Computed values

Q: What does HSE give for BiAlScLiO6 (space group R3, No. 146) (-1.5% uniaxial strain along [1-100])?
A: The calculated smallest direct gap is 2.812 eV.

Task: estimate the GGA-PBEsol result for ZnCs4P2 (space group R-3m, No. 166) (-1.6% biaxial strain in the (0001) plane) (remark: without LO-TO splitting).
Answer: highest optical phonon frequency at Γ 409 cm^-1

Q: What does GGA-PBEsol give for Na3KRb2Cs2S4 (space group Fmm2, No. 42)?
A: The B_0 is 21 GPa.

Q: What does rVV10 give for Ge2MnSe4 (space group R-3m) (at 1 GPa) (remark: without LO-TO splitting)?
A: The highest optical phonon frequency at Γ is 259 cm^-1.

Q: What does r²SCAN give for Al7ZnBa2 (space group P-4m2, No. 115)?
A: The phonon-limited basal-plane resistivity at 300 K is 19.93 μΩ cm, the phonon-induced electrical resistivity in the c direction at 300 K is 108.2 μΩ cm, the electron-phonon coupling strength λ is 0.309 and the electron mean free path (EMFP) at 300 K is 10.37 nm.

Q: What does GGA-PBEsol give for GaInSr (space group P3m1, No. 156)?
A: The minimum optical phonon frequency ω_min at the Γ point (imaginary modes negative) is 39.84 cm^-1.

Task: estimate the r2SCAN+rVV10 result for Be2Li3NaTe4 (space group Cm, No. 8).
Answer: E_form -0.80 eV atom⁻¹

Q: What does HSE give for β-copper mercury iodide (+3% uniaxial strain along [001], other dimensions held) (remark: without LO-TO splitting)?
A: The highest optical phonon frequency at Γ is 123 cm^-1.

Q: What does CAM-B3LYP give for Ag2CO3 (silver carbonate) (space group P2_1/m, No. 11) (at 5 GPa)?
A: The V/N is 12.1 Å³ per atom.
When Ag2CO3 (P21/m) at ambient pressure is measured, the volume is 12.57 Å³/atom (diffraction).

Task: estimate the GGA-PBEsol result for LaYV2O8 (space group I-4m2).
Answer: transverse sound velocity v_t of the polycrystalline aggregate 3.031 km s⁻¹ and Θ_D (elastic) 420.6 K

Task: estimate the r²SCAN result for Zn2MgSrBa2Se6 (space group C2/m, No. 12).
Answer: orientationally averaged effective hole mass (harmonic average) 0.618 m_e

Task: estimate the optPBE-vdW result for CuAgHgGeSe3Te (space group P1).
Answer: E_form -0.16 eV atom⁻¹

Q: What does PET-OMat-S (machine-learned potential) give for MnAgO2 (space group C2/m, No. 12) (-2% biaxial strain in the (100) plane) (remark: not the ground state)?
A: The minimum optical phonon frequency ω_min at the Γ point (imaginary modes negative) is 81.61 cm^-1.

Q: What does SevenNet-0 (machine-learned potential) give for SnInNaF6 (space group P312, No. 149) (+0.5% biaxial strain in the (0001) plane)?
A: The strain energy is 0.133 meV per atom and the avg. in-plane stress (+ = tension) is 0.228 GPa.

Q: What does r²SCAN give for PdCs2S2 (space group Immm, No. 71)?
A: The minimum optical phonon frequency ω_min at the Γ point (imaginary modes negative) is 44.65 cm^-1, the mean clamped-ion dielectric constant is 5.383 and the isotropically averaged refractive index n(λ → ∞) is 2.320.

Task: estimate the r2SCAN+D3(BJ)-ATM result for ScFrSe2 (space group R-3m, No. 166) (on the lattice of FrLuSe2) (remark: without LO-TO splitting).
Answer: highest optical phonon frequency at Γ 251 cm^-1

Task: estimate the HISS result for ZnCaSi (space group I4_1md, No. 109).
Answer: minimum optical phonon frequency ω_min at the Γ point (imaginary modes negative) 113.0 cm^-1

Q: What does HSE give for Ti3HfC2N2 (space group I4/mmm, No. 139)?
A: The calculated energy gap is 0.00 eV.

Task: estimate the HSE result for Fr3CsPt2H4 (space group Amm2) (+3% biaxial strain in the (100) plane, other dimensions held).
Answer: mean distance to the closest neighbouring atom 2.289 Å, minimum distance from Fr to its nearest neighbors 3.214 Å and longest Fr–neighbour distance in the first coordination sphere 3.782 Å

Task: estimate the r²SCAN result for AlGa2ScN4 (space group Cmmm, No. 65) (remark: doubtful).
Answer: orientationally averaged effective hole mass (harmonic average) 0.655 m_e

Task: estimate the PET-MAD-S 1.6+D3(BJ) (machine-learned potential) result for ZnHg3Te4 (space group Pm, No. 6) (-2.4% uniaxial strain along [100]).
Answer: V/N 32.7 Å³ per atom

Task: estimate the rMS-RPBEl result for Al2AsSb (space group P4/nmm, No. 129).
Answer: E_form 0.03 eV atom⁻¹

Task: estimate the r²SCAN result for BaZnO2 (barium zincate) (space group Cmcm, No. 63) (+2% biaxial strain in the (010) plane).
Answer: strain energy 6.174 meV per atom and avg. in-plane stress (+ = tension) 3.307 GPa

Task: estimate the TPSS result for Rh3Cu (space group P4/mmm).
Answer: electronic DOS in a window of about ±0.2 eV centered on the Fermi energy 1.037 states/eV per atom and mean Fermi speed 3.805 10⁵ m/s